{"formula": "PbSr2O4", "sg": "I4/mmm, tetragonal", "xc": "GGA-PBEsol", "volume [Å^3/atom]": 16.2, "experimental value": "PbSr2O4 (Pbam): volume 15.47 Å³/atom (diffraction)"}
{"formula": "Bi2Ir2O7", "sg": "Fd-3m", "xc": "r²SCAN", "lattice constant a [Å]": 10.36, "D_calc [g/cm3]": 10.92, "average distance from each atom to its closest neighbor [Å]": 2.079, "experimental value": "a = 10.311 Å (cubic pyrochlore, single crystal, 90 K, single-crystal X-ray diffraction)"}